Calculated properties

Within r²SCAN, YTa7O19 [P-6c2] (+1% biaxial strain in the (0001) plane) is found to have a static permittivity of 42.5.
Within DFT-LDA, Ni₉ZnSb₂ [P4/mmm, #123] is found to have a volume of 11.6 Å³ per atom.
Within MACE-MPA-0 (machine-learned potential), K₄Ta₃NbO₁₂ [Im-3m, #229] (remark: without LO-TO splitting) is found to have a top optical phonon of 842 cm⁻¹.
In experiments on AgSbS2 (miargyrite, monoclinic, Cc) at ambient pressure, the band gap is 1.72 eV (powder, diffuse reflectance spectroscopy). AgSbS₂ [Pnma, #62] (at 3 GPa) was studied in GW (G0W0 from PBEsol), where its calculated smallest direct gap equals 2.009 eV and its median energy of the optical transitions equals 4.232 eV.